DFT results

crystal  space group  theory  remark  heat of formation [eV/atom]  experiment
cubic PtCu3  Pm-3m  GGA-PBE  -  -0.14  formation enthalpy = -43.2 kJ/mol, or -0.112 eV per atom
rhombohedral TiSi3C4  R3m  DFT-LDA  doubtful: it includes the strain energy of another functional's geometry  -0.19  -
hexagonal ZrSiC2  P-6m2  DFT-LDA  -  0.45  -
rhombohedral Co4NiSi10  R-3m  DFT-LDA  doubtful: it includes the strain energy of another functional's geometry  -0.60  -
trigonal TlInN2  P3m1  PBEsol+D3(BJ)  doubtful: it includes the strain energy of another functional's geometry  0.34  -
orthorhombic CdPbS2  Pmmn  PET-MAD-S 1.6 (machine-learned potential)  -  -0.71  -
hexagonal Ir6MoSi6  P6/mmm  GGA-PBEsol  doubtful: it includes the strain energy of another functional's geometry  -0.31  -
tetragonal Rb4HCl3  I4/mmm  PET-OMat-S (machine-learned potential)  -  -1.60  -
orthorhombic ZrTi2VSi8  Pmm2  r²SCAN  -  -0.49  -
orthorhombic Ba2TiSnO6  Pmm2  GGA-PBE  -  -2.63  -
orthorhombic W2In2BC  Amm2  GGA-PBEsol  -  0.34  -
trigonal Hf4S2Se3Te3  P3m1  DFT-LDA  doubtful: it includes the strain energy of another functional's geometry  -1.21  -
BaAuInAs2  P3m1  GGA-PBEsol  -  -0.56  -
trigonal AlVC2  P3m1  SCAN  doubtful: it includes the strain energy of another functional's geometry  0.06  -
tetragonal BaSrGe2O6  P4/mmm  r²SCAN  -  -2.37  -
orthorhombic Hf2NbTi5Si8  Pmm2  GGA-PBEsol  -  -0.56  -